Computed values

Crystal	Symmetry	Case	lab value	Theory	Result
orthorhombic Ta₃ReS₆Se₂	Imm2, orthorhombic	-	-	mBEEF	mean density of states in a window of roughly ±0.4 eV centred on E$_{F}$ 0.356 states/eV per atom
GeO2	C2/m	+0.5% uniaxial strain along [001]	unstrained GeO2 (rutile, P42/mnm): band gap 4.68 eV (10 K, optical absorption)	HSE	computed electronic band gap 5.59 eV
Sr3AsClBr2	P4/mmm	-	-	TASK	hole effective mass (harmonic mean over directions) 0.515 m_0
TiCu2Al	P63/mmc	+1.5% biaxial strain in the (0001) plane	-	r2SCAN-L	mean density of states in a window of roughly ±0.2 eV centred on E$_{F}$ 0.439 states/eV per atom; energy relative to the unstrained structure 4.432 meV/atom; average in-plane stress (tensile positive) 4.466 GPa